Simulation summary

With r2SCAN, we obtain for YCaS2 (P4/mmm) an average volume per atom of 21.8 Å³/atom.

Calculations on rutile NbO2 (P42/mnm) with LDA yield a near-Fermi-level density of states (DOS, window half-width ≈ 0.4 eV) of 0.479 states/eV per atom.

With MACE-MPA-0 (machine-learned potential), we obtain for CrWMn2O8 (C2/m) (2 + 2 superlattice) an average volume per atom of 14.6 Å³/atom.

With WC, we obtain for wurtzite zinc sulfide (P63mc) a conduction-band effective mass of 0.17 mₑ. In the lab, ZnS (P63mc) shows an electron mass of 0.28 m_e (experimental value quoted from Madelung's 1992 compilation).

With LDA, we obtain for AlScAg2O4 (P2/m) ((1+1) SL) (remark: doubtful: it includes the strain energy of another functional's geometry) a ΔHf of -2.35 eV per atom.

With HSE06, we obtain for TaZrSiGe3 (Pmm2) ((1+1) SL) a computed VBM–CBM gap of 0.00 eV.

With PBEsol, we obtain for Zn2Au3Nb (P4/mmm) an average volume per atom of 15.9 Å³/atom.

With SCAN+rVV10, we obtain for Hf2FeIr (Fm-3m) (remark: doubtful: it includes the strain energy of another functional's geometry) a ΔHf of -0.81 eV per atom.

With HSEsol, we obtain for Mg2ZnAs2 (P3m1) a computed VBM–CBM gap of 1.03 eV.

Calculations on orthorhombic rhodium germanide with PBEsol yield a ΔHf of -0.59 eV per atom. Measurements on it find a formation enthalpy of -110 kJ/mol, or -0.59 eV per atom (by direct synthesis calorimetry).

With r2SCAN, we obtain for Zr6PbCd (P4/mmm) ((1+1) SL) a density of 7.932 g/cc, a mean nearest-neighbour distance of 3.082 Å, an a of 4.358 Å, a c of 9.556 Å, an average distance d_avg from Cd to the 12 nearest atoms of 3.159 Å and an average distance d_avg from Pb to the 12 nearest atoms of 3.207 Å.

Calculations on Sc4CuAuZnAl (P3m1) (3 + 3 superlattice) with PBEsol yield an average volume per atom of 18.2 Å³/atom.

With SevenNet-0 (machine-learned potential), we obtain for CoPt2W (Ama2) an average volume per atom of 14.5 Å³/atom.

Calculations on BSiGeAs (I212121) ((1+1) SL) with HSE06 yield a density of 4.570 g/cc, a mean nearest-neighbour distance of 2.136 Å, an a of 5.152 Å, a unit cell dimension b of 5.162 Å, a c of 10.19 Å and an average distance d_avg from Si to the 2 nearest atoms of 2.029 Å.

Calculations on MgCaRbCsSb2 (Pmm2) ((1+1) SL) with HSE06 yield a computed VBM–CBM gap of 1.73 eV.

Calculations on AuAgSr4O4F2 (C2/m) with PBEsol yield an ε(0) of 11.0.